Calculated properties

compound, space group, system, functional, remark, result, experiment
YTaCl8, P2, -, PBE+D3(BJ), doubtful, conduction-band effective mass 2.54 mₑ, -
InTe, P-6m2, -, PBE+D4, -, calculated direct band gap 0.193 eV, "InTe (tetragonal TlSe-type, I4/mcm): band gap 0.4 eV (77 K, scanning tunnelling spectroscopy)"
C7 Ge5, "P3m1, no. 156", -3% biaxial strain in the (0001) plane, DFT (LDA), -, electronic density of states near the Fermi level (within about 0.4 eV) 0.144 states/eV per atom, -
Ge1 Ni1 Pt1 Si1, "P2_1/m, no. 11", +3% uniaxial strain along [100], DFT-PBE, -, unit cell dimension a 5.538 angstrom; b-axis length 3.523 angstrom; unit-cell edge length c 6.052 angstrom; calculated density 9.973 g/cm3; mean nearest-neighbour distance 2.393 angstrom; shortest Ge–X distance (X in the first shell) 2.388 angstrom, -
B4 Fe2 Mo1, "Immm, no. 71", -1.5% uniaxial strain along [001], DFT-PBEsol, -, volume per atom 8 Å³/atom, unstrained B4 Fe2 Mo1 (Immm): volume 8.47 Å³/atom (diffraction)
C1 Ti1 W1, "P3m1, no. 156", -, rVV10, -, heat of formation -0.4 eV atom⁻¹, -
Cl3 P1 Sn1 Zn2, "P4/mmm, no. 123", -, DFT-PBE, -, calculated density 4.053 g/cm3; mean nearest-neighbour distance 2.666 angstrom; unit cell dimension a 5.332 angstrom; unit-cell edge length c 5.575 angstrom; mean distance between the zinc site and the 6 closest atoms 2.706 angstrom, -
Al5 Cu1 Pt2, "Pm, no. 6", -, rSCAN, -, electronic density of states near the Fermi level (within about 0.2 eV) 0.258 states/eV per atom, -
Li2AgHF2, P-3m1, +1.5% biaxial strain in the (0001) plane, DFT-PBEsol, -, calculated band gap 0.0 eV, -
Hf1 O8 Sn3, "P-42m, no. 111", at 6 GPa, DFT-r2SCAN, -, orientationally averaged effective hole mass (harmonic average) 1.275 mₑ, -
sphalerite (zinc monosulfide), -, -, MACE-MPA-0 (machine-learned potential), -, volume per atom 20 Å³/atom, volume 20.51 Å³/atom (diffraction)
CdI2-type iron diiodide, -, -1% uniaxial strain along [11-20], r2SCAN+rVV10, -, unit cell dimension a 3.998 angstrom; unit-cell edge length c 6.744 angstrom; calculated density 5.541 g/cm3; mean nearest-neighbour distance 2.807 angstrom; shortest I–X distance (X in the first shell) 2.807 angstrom; longest I–neighbour distance in the first coordination sphere 2.821 angstrom, "unstrained FeI2 (CdI2 type, P-3m1): a = 4.04, c = 6.74 Å; unstrained FeI2 (hexagonal, P-3m1): density 5315 kg/m³, or 5.315 g/cm³ (298 K)"
InS, -, "sheet, +3.2% uniaxial strain in its plane, at right angles to a shortest lattice vector, other dimensions held", DFT-PBEsol, -, E_vac − E_CBM 4.7 eV, -
rock-salt cadmium monosulfide, -, -, AM05, -, energy difference ΔE with respect to the wurtzite phase 122.3 meV atom⁻¹, -
Co3 Ru1 Si8, "R-3m, no. 166", -1.2% biaxial strain in the (0001) plane, DFT-r2SCAN, -, "electronic density of states near the Fermi level (within about 0.4 eV) 0.307 states/eV per atom; strain energy per atom 4.168 meV atom⁻¹; average in-plane normal stress (+ tensile, − compressive) -4.257 GPa", -
Ag6 Bi1 In1, "Pmm2, no. 25", -, DFT-r2SCAN, -, calculated band gap 0.0 eV, -
Co1 Fe1 Ni1 Pt1, "Pmmm, no. 47", +4.5% shear strain between [010] and [100], DFT-PBEsol, -, electronic density of states near the Fermi level (within about 0.2 eV) 0.726 states/eV per atom; average vF 3.493 10⁵ m/s; spin polarisation in the vicinity of the Fermi level -44.77 %; maximum local spin moment 2.833 Bohr magnetons; strain energy per atom 13.98 meV atom⁻¹; shear stress σs 8.183 GPa, -
TePF, P-6m2, -, DFT (LDA), -, electronic density of states near the Fermi level (within about 0.2 eV) 0.422 states/eV per atom, -
Al1 Co2 Cu1 O4, "C2/m, no. 12", at 12 GPa, DFT-PBE, -, electronic density of states near the Fermi level (within about 0.2 eV) 0.314 states/eV per atom, -
Cr1 N5 V4, "I4/m, no. 87", -, DFT-r2SCAN, -, volume per atom 9 Å³/atom, -
dicopper telluride (Cu2Te), "C2/c, no. 15", -, DFT-PBE, -, volume per atom 25 Å³/atom, -
Al1 Ga1 O6 Sc2, "P-6m2, no. 187", at 8 GPa, DFT-PBE, -, orientationally averaged effective hole mass (harmonic average) 1.091 mₑ, -
niobium monophosphide (NbP), "I4_1md, no. 109", -1% uniaxial strain along [110], PET-OMAD-S (machine-learned potential), -, volume per atom 15 Å³/atom, -
Au4 In1 Sb1, "C2, no. 5", -, DFT-PBEsol, -, volume per atom 21 Å³/atom, -